DFT results

the study of doping limits (r2SCAN, against HSE06's band edges) predicts that zincblende gallium monophosphide has an n-type doping limit below the conduction band minimum of -0.14 eV and a larger of the n-type and p-type doping limits of -0.14 eV.
In the lab, TbTaO4 (C2/c) shows a band gap of 4.0 eV (optical transmittance). DFT-HSE06 gives TbTaO4 (terbium orthotantalate) (space group P2/c) (remark: 4f levels left out) a theoretical band gap of 5.7 eV.